Calculated properties

TaMnIrRh (space group Pmmm) / PET-OMat-S (machine-learned potential) / V/N 14.7 A^3/atom
Al₃Cu₂AuZrSc₂ (space group No. 38) / vdW-DF3-opt2 / V/N 17.1 A^3/atom
ordered Sc₁.₅Ga₀.₅YN₃ (space group No. 187) / OFR2 / V/N 14.3 A^3/atom
MoVGe₄ (space group No. 65) / r2SCAN / V/N 14.8 A^3/atom
BiSbTe3 (space group P2/m), at 1 GPa / r2SCAN+D3(BJ) / V/N 32.9 A^3/atom
SnHgAs₂ (space group No. 122) / HISS / V/N 27.8 A^3/atom
AlGa₃NAs₃ (space group No. 6) / HSE06 / V/N 19.2 A^3/atom
AuN₂Te (space group No. 2) / optB88-vdW / V/N 26.7 A^3/atom
B1 AlN / PBEsol / V/N 8.3 A^3/atom [expt.: AlN (P63mc): volume 10.43 Å³/atom (diffraction)]
ZnCd₂SeSTe (space group No. 5) / r2SCAN+D4 / V/N 27.2 A^3/atom
GaCl (space group No. 63), +1.6% uniaxial strain along [001] / PET-OMat-S+D3(BJ) (machine-learned potential) (remark: doubtful: it relaxed to a cell whose proportions differ from the given one's by over 8%) / V/N 26.1 A^3/atom
Ru₂BaSiP (space group No. 107) / mBEEF / V/N 20.2 A^3/atom
sylvanite (AgAuTe₄) / vdW-DF3-opt2 / V/N 28.0 A^3/atom [expt.: volume 27.76 Å³/atom (diffraction)]
Sr2AlTaO6 (space group C2/m) / PBEsol / V/N 11.8 A^3/atom
Sn₂Mn₂Sr (space group No. 139) / PET-OMat-S (machine-learned potential) / V/N 24.7 A^3/atom
CdGeN₂ (space group No. 122) / PBEsol / V/N 13.0 A^3/atom
Nb8AlGaGe2 (space group P422) / HSE12s / V/N 16.9 A^3/atom
ε-InAu₃ / HSE12s / V/N 18.4 A^3/atom [expt.: volume 17.98 Å³/atom (diffraction)]
Y₂AsTe (space group No. 166) / PET-MAD-S 1.6 (machine-learned potential) / V/N 27.1 A^3/atom
AlTeS (space group No. 63), at 4.5 GPa / PBEsol / V/N 20.8 A^3/atom
ordered Ga₀.₇₅Al₀.₂₅Sb (space group No. 8) / r2SCAN / V/N 29.3 A^3/atom
CSi3 (space group P-6m2), +0.75% biaxial strain in the (0001) plane / PBEsol / V/N 14.6 A^3/atom
Bi₄Y₄Gd₃La (space group No. 12) / SevenNet-0 (machine-learned potential) / V/N 30.6 A^3/atom
ordered Cd₀.₇₅Zn₀.₂₅Se (space group No. 160) / PET-OMat-S (machine-learned potential) / V/N 28.3 A^3/atom
ordered In₀.₅Ga₀.₅S (space group No. 5) / PBEsol / V/N 25.9 A^3/atom
CdPb₂I₆ (space group No. 162), at 6 GPa / HSE06+D3 / V/N 33.1 A^3/atom
MnTi₄Hf (space group No. 12), -1.2% biaxial strain in the (001) plane / HSE06 / V/N 16.4 A^3/atom
ZrAg₂P₂ (space group No. 164) / HSE12s+SOC / V/N 18.5 A^3/atom
WZnCdMgO₆ (space group No. 146) / PBEsol / V/N 11.2 A^3/atom
ordered Ba₀.₅Sr₀.₅SnTe₂ (space group No. 10) / PET-OMat-S (machine-learned potential) / V/N 37.4 A^3/atom
Ti₂PbMgO₆ (space group No. 25) / N12 / V/N 12.9 A^3/atom
LiCaRuGa3 (space group R3m), -0.75% biaxial strain in the (0001) plane / r2SCAN+SOC / V/N 17.3 A^3/atom